trigonal Ta2Mn4O9 (P-3c1) by HSE06 hybrid DFT → calculated minimum direct band gap 4.04 eV; vs observed: band gap = 3.5 eV (powder, UV-vis diffuse reflectance)
monoclinic AlCa2PN4 (P21/m) by HSE06 hybrid DFT → calculated minimum direct band gap 3.25 eV, ρ 3.51 g/cm^3, ΔE vs. competing phases 79 meV/atom
monoclinic Ta3Rb2Br9 (C2/m) by HSE06 hybrid DFT → calculated minimum direct band gap 1.86 eV, bandgap calculated with spin–orbit coupling (SOC) 1.75 eV
cubic AlCsO2 (Fd-3m) by r2SCAN0 → calculated minimum direct band gap 7.58 eV, ρ 4.84 g/cm^3, ΔE vs. competing phases -166 meV/atom
hexagonal Li2O2 (P63/mmc) by PBE0 → calculated minimum direct band gap 5.46 eV, ρ 2.38 g/cm^3, ΔE vs. competing phases -5 meV/atom; vs observed: optical gap = 3.0 eV (powder, 295 K, UV/Vis diffuse reflectance), density = 2.36 g/cm³ (hexagonal)
thortveitite-type Cd2As2O7 (C2/m) by HSE06 hybrid DFT → calculated minimum direct band gap 4.20 eV, bandgap calculated with spin–orbit coupling (SOC) 3.72 eV, ρ 5.30 g/cm^3, ΔE vs. competing phases -5 meV/atom
monoclinic W2ThO8 (C2/c) by HSE06 hybrid DFT → calculated minimum direct band gap 5.58 eV, bandgap calculated with spin–orbit coupling (SOC) 5.40 eV
rhombohedral MgZrB2O6 (R-3) by HSE06 hybrid DFT → calculated minimum direct band gap 6.16 eV
rhombohedral MoMg3O6 (R-3) by HSE06 hybrid DFT → calculated minimum direct band gap 3.94 eV, bandgap calculated with spin–orbit coupling (SOC) 3.81 eV
monoclinic Al2Zn3Te6 (C2) by HSEsol → calculated minimum direct band gap 2.29 eV, bandgap calculated with spin–orbit coupling (SOC) 2.01 eV, ρ 5.26 g/cm^3, ΔE vs. competing phases 11 meV/atom
orthorhombic Mg2BaO3 (Immm) by r2SCAN meta-GGA → calculated minimum direct band gap 4.03 eV
rhombohedral BiLaO3 (R3c) by r2SCANh → calculated minimum direct band gap 4.55 eV, bandgap calculated with spin–orbit coupling (SOC) 3.98 eV, ρ 7.67 g/cm^3, ΔE vs. competing phases 91 meV/atom
monoclinic WSrN3 (C2/m) by r2SCAN meta-GGA → calculated minimum direct band gap 1.67 eV
chalcopyrite BeSiAs2 by HSE06 hybrid DFT → calculated minimum direct band gap 1.65 eV, ρ 4.12 g/cm^3, ΔE vs. competing phases -111 meV/atom
tetragonal ordered Mg0.5Hg0.5SiAs2 (I-4) by HSE06 hybrid DFT → calculated minimum direct band gap 1.49 eV
orthorhombic W2Na2O7 (Cmc21) by r2SCANh → calculated minimum direct band gap 3.73 eV, ρ 6.36 g/cm^3, ΔE vs. competing phases 11 meV/atom
monoclinic LiSb3O8 (P21/c) by HSE06 hybrid DFT → calculated minimum direct band gap 3.18 eV, bandgap calculated with spin–orbit coupling (SOC) 3.19 eV
monoclinic Sn2Te5 (C2/m) by HSE06 hybrid DFT → calculated minimum direct band gap 0.95 eV, bandgap calculated with spin–orbit coupling (SOC) 0.68 eV
rhombohedral Zr6Ag7F31 (R-3) by PBE0 → calculated minimum direct band gap 5.70 eV, bandgap calculated with spin–orbit coupling (SOC) 5.57 eV, ρ 5.59 g/cm^3, ΔE vs. competing phases -4 meV/atom
triclinic MoBi14O24 (P1) by HSE06 hybrid DFT → calculated minimum direct band gap 4.07 eV, ρ 8.30 g/cm^3, ΔE vs. competing phases -4 meV/atom
monoclinic MgCaLiSiN3 (C2/m) by HSE06 hybrid DFT → calculated minimum direct band gap 4.63 eV
tetragonal SnZnTl2Te4 (I-42m) by HSE06 hybrid DFT → calculated minimum direct band gap 1.02 eV
trirutile MgSb2O6 by HSE06 hybrid DFT → calculated minimum direct band gap 3.20 eV, bandgap calculated with spin–orbit coupling (SOC) 3.21 eV; vs observed: optical gap = 4.05 eV (the middle of three measurements from 3.86 to 4.3 eV, at an unstated temperature), band gap = 4.05 eV (powder, UV-vis diffuse reflectance)
tetragonal ZnYAsO (P4/nmm) by HSE06 hybrid DFT → calculated minimum direct band gap 1.81 eV; vs observed: band gap = 1.9 eV (optical)